Task: estimate the DFT-PBEsol result for Cs₂NaSbCl₆ double perovskite in Fm3̄m (remark: without LO-TO splitting).
Answer: highest Γ-point phonon frequency 275 cm⁻¹

Q: What does DFT (LDA) give for SnGeSe2 in Pmc21 (remark: without LO-TO splitting)?
A: The highest Γ-point phonon frequency is 215 cm⁻¹.

Task: estimate the SevenNet-l3i5 (machine-learned potential) result for Pb₂TiCrO₆ in P4/mmm (remark: without LO-TO splitting).
Answer: highest Γ-point phonon frequency 530 cm⁻¹

Q: What does PET-OMAD-S (machine-learned potential) give for MoN in P63/mmc (-2.4% biaxial strain in the (0001) plane) (remark: without LO-TO splitting)?
A: The highest Γ-point phonon frequency is 640 cm⁻¹.

Task: estimate the DFT-r2SCAN result for cuprite-type argentous oxide (remark: without LO-TO splitting).
Answer: highest Γ-point phonon frequency 551 cm⁻¹
Experimentally, it has a highest zone-centre phonon of 540 cm⁻¹ (powder, 300 K, far-infrared absorption).

Q: What does PBEsol+D3(BJ) give for a two-dimensional (2D) nanosheet of tin(IV) sulfide (biaxial in-plane strain ε = +1.5%) (remark: without LO-TO splitting)?
A: The highest Γ-point phonon frequency is 355 cm⁻¹.

Task: estimate the MEAM (force field) result for rock-salt TiC in Fm-3m (at 7.5 GPa) (remark: without LO-TO splitting).
Answer: highest Γ-point phonon frequency 688 cm⁻¹

Q: What does DFT-PBE give for rock-salt rubidium fluoride in Fm3̄m (under biaxial strain of -3% in the (110) plane) (remark: without LO-TO splitting)?
A: The highest Γ-point phonon frequency is 171 cm⁻¹.
When unstrained RbF (Fm-3m) is measured, the highest zone-centre phonon is 156 cm⁻¹ (far-infrared reflection).

Task: estimate the DFT (LDA) result for rock-salt aluminum nitride (remark: without LO-TO splitting).
Answer: highest Γ-point phonon frequency 482 cm⁻¹
As measured, AlN (F-43m) has a highest zone-centre phonon of 646 cm⁻¹ (film, infrared spectroscopic ellipsometry).

Task: estimate the PET-MAD-S 1.6 (machine-learned potential) result for Sc₂AlGaP₄ in P4/mmm (remark: without LO-TO splitting).
Answer: highest Γ-point phonon frequency 340 cm⁻¹

Q: What does DFT-PBEsol give for Zn3SeTe2 in I-4m2 (-1.2% uniaxial strain along [001]) (remark: without LO-TO splitting)?
A: The highest Γ-point phonon frequency is 205 cm⁻¹.

Task: estimate the MACE-MPA-0 (machine-learned potential) result for Hf₃Nb₂Cr₃N₈ in Pm (remark: without LO-TO splitting).
Answer: highest Γ-point phonon frequency 527 cm⁻¹

Q: What does DFT-PBEsol give for Na₂HOI in Pnma (remark: without LO-TO splitting)?
A: The highest Γ-point phonon frequency is 3665 cm⁻¹.

Task: estimate the DFT-PBEsol result for marcasite-type ruthenium diantimonide (under biaxial strain of -2% in the (001) plane) (remark: without LO-TO splitting).
Answer: highest Γ-point phonon frequency 270 cm⁻¹

Q: What does MACE-MPA-0 (machine-learned potential) give for GaAlNAs in P3m1 (remark: without LO-TO splitting)?
A: The highest Γ-point phonon frequency is 475 cm⁻¹.

Task: estimate the DFT-PBEsol result for tantalum diboride in P6/mmm (keeping the VB₂ lattice) (remark: without LO-TO splitting).
Answer: highest Γ-point phonon frequency 978 cm⁻¹

Q: What does PBE+D3(BJ)-ATM give for Y₂InN₃ in P3̄m1 (remark: without LO-TO splitting)?
A: The highest Γ-point phonon frequency is 560 cm⁻¹.

Q: What does PET-MAD-S 1.6 (machine-learned potential) give for SnGe3Si12 in R3m (remark: without LO-TO splitting)?
A: The highest Γ-point phonon frequency is 491 cm⁻¹.

Q: What does DFT-PBE give for HfPtSi in F-43m (+2% biaxial strain in the (110) plane) (remark: without LO-TO splitting)?
A: The highest Γ-point phonon frequency is 259 cm⁻¹.

Task: estimate the Tersoff (force field) result for Ge7Si3 in R3m (remark: without LO-TO splitting).
Answer: highest Γ-point phonon frequency 499 cm⁻¹

Task: estimate the DFT-PBE result for WGe in P6̄m2 (remark: without LO-TO splitting).
Answer: highest Γ-point phonon frequency 267 cm⁻¹

Q: What does PET-OMat-S (machine-learned potential) give for ZnPbS₂ in P4/mmm (remark: without LO-TO splitting)?
A: The highest Γ-point phonon frequency is 213 cm⁻¹.

Task: estimate the PET-OMat-S (machine-learned potential) result for Li₂Sr in Fd3̄m (remark: without LO-TO splitting).
Answer: highest Γ-point phonon frequency 247 cm⁻¹

Q: What does PET-OMat-S (machine-learned potential) give for MgLu in Pm3̄m (keeping the MgDy lattice) (remark: without LO-TO splitting)?
A: The highest Γ-point phonon frequency is 202 cm⁻¹.

Task: estimate the PBE+D2 result for zinc silicon nitride in P3m1 (remark: without LO-TO splitting).
Answer: highest Γ-point phonon frequency 1002 cm⁻¹

Q: What does DFT-PBE give for hexagonal CsMgCl3 in P63/mmc (+1% biaxial strain in the (0001) plane) (remark: without LO-TO splitting)?
A: The highest Γ-point phonon frequency is 361 cm⁻¹.

Task: estimate the DFT-PBE result for Cu₂InScO₄ in P3̄m1 (remark: without LO-TO splitting).
Answer: highest Γ-point phonon frequency 700 cm⁻¹

Q: What does PET-OMat-S (machine-learned potential) give for CuCo₄Ni₃ in P4̄m2 (remark: without LO-TO splitting)?
A: The highest Γ-point phonon frequency is 270 cm⁻¹.

Q: What does rev-vdW-DF2 give for CdSnO₂ in P4mm (remark: without LO-TO splitting)?
A: The highest Γ-point phonon frequency is 468 cm⁻¹.

Task: estimate the MEAM (force field) result for L10 iron platinum (under biaxial strain of -0.8% in the (001) plane) (remark: without LO-TO splitting).
Answer: highest Γ-point phonon frequency 224 cm⁻¹

Task: estimate the r2SCAN+rVV10 result for Zn2SeTe in P3m1 (remark: without LO-TO splitting).
Answer: highest Γ-point phonon frequency 214 cm⁻¹

Q: What does DFT-PBE give for MgPbTi₂O₆ in I4mm (remark: without LO-TO splitting)?
A: The highest Γ-point phonon frequency is 826 cm⁻¹.